Calculations on rhombohedral ordered Hf0.5Zr0.5NiSn (R3m) (uniaxial strain ∥ [0001]: +2%) with SCAN yield a volume of 18.7 Å³/atom. Calculations on cubic Ag2MnSi (Fm-3m) with PET-OMat-S (machine-learned potential) yield a volume of 16.3 Å³/atom. Calculations on tetragonal CoPd3 (P4/mmm) with EAM (force field) yield a volume of 14.2 Å³/atom. Measurements on YMg2 (P63/mmc) find a volume of 25.47 Å³/atom (diffraction). Calculations on C14 YMg2 (P63/mmc) with SevenNet-0 (machine-learned potential) yield a volume of 26.0 Å³/atom. Calculations on cubic OsGe (P213) with PET-MAD-S 1.6 (machine-learned potential) yield a volume of 14.8 Å³/atom. With LDA, we obtain for monoclinic SbB3N4 (C2/m) a volume of 10.6 Å³/atom. Calculations on monoclinic GeTi3O8 (C2) with PET-OMat-S (machine-learned potential) yield a volume of 24.0 Å³/atom. Calculations on trigonal ordered Mg0.25Cd0.25Zn0.5S (P3m1) (ε_biax = -0.75% in the (0001) plane) with CHGNet 0.3.0 (machine-learned potential) yield a volume of 22.2 Å³/atom.